Simulation summary

HSE06 gives Hg2Zn2S3Se (Cm) a volume of 23.6 Å³/atom.
PBEsol gives AlFe<sub>3</sub>Y<sub>2</sub> (P6<sub>3</sub>/mmc) a density of states within about 0.4 eV of the Fermi level of 0.989 states/eV per atom, a spin polarisation near the Fermi level of -28.59 %, a shear modulus (Hill average) of 45.26 GPa, a Young's modulus (Hill average) of 119.4 GPa, an elastic constant C11 of 182.7 GPa and an elastic constant C12 of 76.84 GPa.
LDA gives Y<sub>2</sub>S<sub>2</sub>Se (Immm) a lowest optical phonon at the zone centre (negative if imaginary) of 50.48 cm⁻¹.
HSE06 gives NbAg<sub>6</sub>SbSe<sub>6</sub>Te<sub>2</sub> (R3m) a density of 4.768 g/cm³, a mean distance to the nearest neighbour of 2.555 Å, a lattice constant a of 9.380 Å, a lattice constant c of 21.81 Å, a mean distance from Nb to its 10 nearest neighbours of 2.880 Å and a mean distance from Sb to its 10 nearest neighbours of 3.055 Å.
PET-OMAD-S+D3(BJ) (machine-learned potential) predicts that Ga<sub>2</sub>Te<sub>4</sub>Se (C2/m) has a bulk modulus of 34 GPa.
HSE06 predicts that the (100) surface of MnPd2Ga (I4/mmm) (5.9 Å film) (remark: doubtful: it includes the strain energy of another functional's geometry) has a surface energy of 1.30 J/m2.
r2SCAN gives a sulfur dopant on a nitrogen site (S<sub>N</sub>) (next to 6 Y) in ScYN<sub>2</sub> (P-3m1) (on 1 of 24 sublattice sites) a substitution energy of 0.70 eV.
HISS gives the (010) surface of La2WN4 (Fddd) (13.3 Å film) an electron affinity of 2.61 eV.
HISS predicts that D03 GaFe<sub>3</sub> (Fm-3m) has a density of states within about 0.4 eV of the Fermi level of 0.351 states/eV per atom, a spin polarisation near the Fermi level of -42.37 % and a largest spin moment on one atom of 3.279 μB. Measurements on it find an ordered moment of 1.7 μB (for Fe).
MACE-MPA-0 (machine-learned potential) gives Ni2Pt2AlSi7 (Fmm2) a bulk modulus of 147 GPa.
LDA gives a (10-10) film of Zn<sub>2</sub>RuSi (≈10-Å-thick layer with the outermost Ru substituted by Fe, indices in the ordered crystal's lattice basis) a net magnetic moment of 0.12 μB/atom.
LDA gives a neutral B vacancy (site 3 of 4) in B4P3As (P3m1) (32-atom cell, from the pure elements) (remark: doubtful: it includes the strain energy of another functional's geometry) a formation energy of 2.23 eV.
r2SCAN gives a neutral indium vacancy (V<sub>In</sub>) (site 2 of 4) in ordered InP<sub>0.5</sub>Sb<sub>0.5</sub> (P1) (32-atom host supercell) a mean outward shift of the defect site's first shell of neighbours of -0.396 Å and a largest shift of a host atom of 0.561 Å.
HISS predicts that the (11-20) surface of SrTa2O6 (P-31m) (5.3 Å film) has an ionization energy of 8.37 eV.
HSE06@PBE predicts that a (100)-oriented ordered GaP<sub>0.2</sub>As<sub>0.8</sub> surface (Imm2) (6.0 Å thick layer) has a computed smallest direct gap of 1.146 eV. Experimentally, GaP0.2As0.8 (alloy, F-43m) has a band gap of 1.67 eV (polycrystal, 1e+17 carriers per cm³, 300 K, direct, electroreflectance).
PBEsol gives a (11-20)-oriented GaV<sub>4</sub>MgC<sub>2</sub> surface (P-6m2) (4.4 Å thick layer) a computed band gap of 0.00 eV.
HSE06 predicts that a neutral palladium vacancy (V<sub>Pd</sub>) in Ga<sub>6</sub>PdPtBa<sub>2</sub> (R-3m) (40-atom host supercell) has a density of states within about 0.4 eV of the Fermi level of 0.256 states/eV per atom.
HSE03 predicts that a (001)-oriented MnScGe surface (P4/nmm) (13.4 Å thick layer) (remark: doubtful) has a work function of 2.92 eV.
TASK predicts that a sheet of Pb<sub>2</sub>KC<sub>2</sub>O<sub>6</sub>F (P6<sub>3</sub>/mmc) (number of layers: 2) has an ionization energy of 5.26 eV.
HSE06 gives PbRbAs (P6<sub>3</sub>mc) a computed widest gap near the Fermi level of 0.652 eV and a computed gap between filled and empty levels of 0.652 eV.
PBEsol gives a sheet of disodium hexachloropalladate (R-3) (number of layers: 4) an ionization energy of 7.70 eV.
r2SCAN predicts that a (100)-oriented Bi<sub>2</sub>PdLa surface (P4/nmm) (9.3 Å thick layer) has a mean distance to the nearest neighbour of 2.900 Å, a distance between the film's outermost nuclei of 8.072 Å and a shortest distance between two atoms of 2.754 Å.
vdW-DF-C09 predicts that Al<sub>6</sub>CoSi<sub>2</sub> (P-62m) has a density of states within about 0.4 eV of the Fermi level of 0.245 states/eV per atom.
Hartree-Fock predicts that a nitrogen dopant on an oxygen site (N<sub>O</sub>) (next to 1 Sn) in calcium metastannate (P2<sub>1</sub>/c) (on 1 of 24 sublattice sites) has a computed widest gap near the Fermi level of 11.30 eV and a computed gap between filled and empty levels of 11.30 eV. When undoped CaSnO3 (orthorhombic perovskite, Pnma) is measured, the band gap is 4.4 eV.